Simulation summary

The (001) surface of CrB-type NbB in Cmcm (4.7 Å film) was studied in DFT-PBEsol, where its work function equals 3.75 eV. As measured, NbB (Cmcm) has a work function of 3.61 eV (298 K).
Within DFT-r2SCAN, neutral Pb on the Bi site (site 2 of 2) in rhombohedral PbBi2ZrO6 in R3 (30-atom supercell) is found to have a net spin moment of the cell of 1 μB and a largest spin moment on one atom of 0.189 μB.
Within PBE+D2, a (11-20)-oriented hexagonal YTe surface in P6_3/mmc (10.6 Å thick) is found to have a work function of 3.06 eV.
The (11-20) surface of CdZnSe2 in R3m (16.8 Å film) was studied in RPBE, where its calculated smallest direct gap equals 1.289 eV. In experiments on bulk CdZnSe2 (alloy, F-43m), the band gap is 2.1 eV (experimental value quoted from Adachi's 2009 compilation).
A Sb-on-Zn substitution in rhombohedral ordered Cd0.5Zn0.5Te in R3m (sublattice concentration 1/7) was studied in DFT-PBE (remark: doubtful), where its substitution energy equals 2.19 eV.
A Sb-on-Mg substitution in rhombohedral ordered Mg0.5Cd0.5Te in R3m (biaxially strained by -2% in the (0001) plane ({111} in cubic notation), substituted fraction 1/7) was studied in MACE-MPA-0 (machine-learned potential), where its substitution energy equals 2.85 eV.
Within DFT-r2SCAN, Zn substituting for Co in B20 CoSi in P213 (1 in 16) (remark: doubtful: the moment doesn't fit the electron count, so bands are partly filled on this k-mesh) is found to have a calculated gap between filled and empty levels of 0.000 eV.
The (11-20) surface of SrAs2O6 in P-31m (9.8 Å film) was studied in DFT-PBE, where its ionization energy equals 7.39 eV.
A neutral La vacancy defect in NaCl-type LaSb (Sb-rich environment, 32 atoms per supercell) was studied in PET-OMat-S (machine-learned potential), where its formation energy equals 2.56 eV.
a (11-20)-oriented trigonal InYAl2N4 surface in P3m1 (8.5 Å thick) was studied in DFT-r2SCAN, where its electron affinity equals 2.85 eV.
monoclinic Y3InGa3AlN8 in Pm was studied in DFT-PBE, where its density equals 5.213 g/cm³, its mean distance to the nearest neighbour equals 2.029 Å, its lattice constant a equals 6.030 Å, its lattice constant b equals 3.479 Å, its lattice constant c equals 11.08 Å and its β of the conventional cell equals 90.22 °.
Within DFT-PBE, the neutral N self-interstitial in monoclinic ordered Hf0.6Zr0.4N in C2/m (30-atom host supercell, chemical potentials taken from the elemental phases) (remark: doubtful: it includes the strain energy of another functional's geometry) is found to have a formation energy of 2.72 eV.
monoclinic BiInS3 in Cm was studied in PET-OMat-S+D3(BJ) (machine-learned potential), where its volume equals 23.5 Å³/atom.
orthorhombic ordered Sc0.6Al0.4N in Immm was studied in DFT-PBE (remark: doubtful), where its mean electron effective mass equals 0.35 m_e.
Within WC, a (0001)-oriented phenacite-type Ge3N4 surface (7.8 Å thick) is found to have an electron affinity of 5.31 eV.
a (10-10)-oriented trigonal ZrTi2N3 surface in P-3m1 (5.3 Å thick) was studied in DFT-r2SCAN, where its work function equals 4.10 eV.